Calculated properties

At the r2SCAN level, trigonal Ge$_{3}$Si$_{2}$C (space group No. 156) (uniaxial [0001] strain of -3%) shows an average DOS within approximately ±0.4 eV of the Fermi level of 0.099 states/eV per atom, an energy relative to the unstrained structure of 12.82 meV per atom and a σ$_{uniaxial}$ (tensile > 0) of -7.607 GPa.
At the LDA level, monoclinic Sc$_{2}$Fe$_{2}$CSn$_{2}$ (space group No. 12) ((010)-layered antiferromagnetic order) shows an average DOS within approximately ±0.4 eV of the Fermi level of 0.863 states/eV per atom and a maximum local spin moment of 1.199 μB.
According to vdW-DF-C09, trigonal ordered Hf$_{0.6}$Ti$_{0.4}$Se$_{1.4}$Te$_{0.6}$ (space group No. 156) (keeping the Hf$_{3}$Zr$_{2}$Se$_{7}$Te$_{3}$ lattice) has an average DOS within approximately ±0.4 eV of the Fermi level of 0.382 states/eV per atom.
According to SOGGA11, hexagonal Al$_{2}$Cu$_{3}$Ta (space group No. 194) has an average DOS within approximately ±0.4 eV of the Fermi level of 0.378 states/eV per atom.
In the lab, Au4Cr (Au4X structure, I4/m) shows an ordered moment of 3.2 μB (for Cr, literature magnetic measurement). According to LDA, tetragonal Au$_{4}$Cr (space group No. 87) (120° spin spiral) has an average DOS within approximately ±0.4 eV of the Fermi level of 0.514 states/eV per atom, a maximum local spin moment of 3.274 μB and a magnetic energy difference ΔE vs. the FM-start calculation of -19.33 meV per Cr atom.
At the revTPSS level, trigonal Ni$_{5}$Co$_{3}$Ge$_{4}$ (space group No. 156) (remark: doubtful: a missing or small moment may come from starting with too little spin, or none) shows an average DOS within approximately ±0.4 eV of the Fermi level of 0.754 states/eV per atom.
According to PBEsol, SnSiMn6Ge4 (space group P6/mmm) (remark: doubtful) has an average DOS within approximately ±0.4 eV of the Fermi level of 0.708 states/eV per atom.
At the LDA level, orthorhombic In$_{3}$AgAu$_{2}$Y$_{2}$Ca (space group No. 38) shows an average DOS within approximately ±0.4 eV of the Fermi level of 0.474 states/eV per atom.
At the PBEsol level, Mn2V3AlS8 (space group R-3m) shows an average DOS within approximately ±0.4 eV of the Fermi level of 0.555 states/eV per atom, a spin polarization P close to the Fermi level of -68.36 % and a maximum local spin moment of 3.707 μB.
At the r2SCAN level, tetragonal Pd$_{5}$MnCd$_{4}$ (space group No. 123) ((001)-layered antiferromagnetic order) shows an average DOS within approximately ±0.4 eV of the Fermi level of 0.290 states/eV per atom and a maximum local spin moment of 3.981 μB.
According to OFR2, Pt3SeS3Te2 (space group P3m1) (P3m1 order with 67% unlike pairs) has an average DOS within approximately ±0.4 eV of the Fermi level of 0.279 states/eV per atom.
At the r²SCAN+SOC level, monoclinic ordered In$_{0.625}$Ga$_{0.375}$As (space group No. 12) (remark: doubtful) shows an average DOS within approximately ±0.4 eV of the Fermi level of 0.456 states/eV per atom.
At the r2SCAN level, trigonal VWSi$_{4}$C$_{6}$ (space group No. 156) shows an average DOS within approximately ±0.4 eV of the Fermi level of 0.310 states/eV per atom.
According to SCAN+rVV10, rhombohedral SnSi$_{7}$C$_{3}$Ge$_{5}$ (space group No. 160) has an average DOS within approximately ±0.4 eV of the Fermi level of 0.089 states/eV per atom.
According to PBEsol, Ni5Ge (space group C2/m) has an average DOS within approximately ±0.4 eV of the Fermi level of 1.390 states/eV per atom, a spin polarization P close to the Fermi level of -8.07 % and a maximum local spin moment of 0.124 μB.
According to HSE06, trigonal Y$_{2}$SrS$_{3}$ (space group No. 164) (ordering with P3m1 symmetry, 17% of pairs unlike) (remark: doubtful: a label or description may not fit the structure that was computed) has an average DOS within approximately ±0.4 eV of the Fermi level of 0.277 states/eV per atom.
According to PBEsol, orthorhombic Hf$_{2}$CuCeN$_{4}$ (space group No. 63) (+2.4% biaxial strain in (001), no Poisson relaxation) has an average DOS within approximately ±0.4 eV of the Fermi level of 0.928 states/eV per atom, a spin polarization P close to the Fermi level of 47.27 %, a maximum local spin moment of 0.434 μB, an energy relative to the unstrained structure of 23.26 meV per atom and a mean biaxial stress (tension positive) of 12.10 GPa.
According to r2SCAN, orthorhombic Ni$_{5}$Si (space group No. 65) (FM) has an average DOS within approximately ±0.4 eV of the Fermi level of 0.818 states/eV per atom, a spin polarization P close to the Fermi level of -44.81 % and a maximum local spin moment of 0.406 μB.
According to AM05, orthorhombic Al$_{6}$Ir$_{5}$ (space group No. 71) has an average DOS within approximately ±0.4 eV of the Fermi level of 0.259 states/eV per atom.
According to v2-sregTM, SrCoGaO6 (space group P-31m) (remark: doubtful: the cells may be in different spin or electronic states, so their differences needn't come from the stated change) has an average DOS within approximately ±0.4 eV of the Fermi level of 0.661 states/eV per atom and a spin polarization P close to the Fermi level of -33.90 %.
According to PBEsol, Ta4IrAg3Al4 (space group Amm2) (at 10 GPa) has an average DOS within approximately ±0.4 eV of the Fermi level of 0.544 states/eV per atom.
At the HSE06 level, cubic PtCoMnMg (space group No. 215) shows an average DOS within approximately ±0.4 eV of the Fermi level of 0.406 states/eV per atom, a spin polarization P close to the Fermi level of -39.48 % and a maximum local spin moment of 3.919 μB.
According to HSE06, In7Pb5 (space group Pmm2) (+1.5% biaxial strain in the (001) plane) has an average DOS within approximately ±0.4 eV of the Fermi level of 0.432 states/eV per atom and a mean biaxial stress (tension positive) of 0.540 GPa.
According to MVS, orthorhombic Zn$_{2}$NiIr$_{2}$OsTa$_{2}$ (space group No. 21) has an average DOS within approximately ±0.4 eV of the Fermi level of 0.403 states/eV per atom.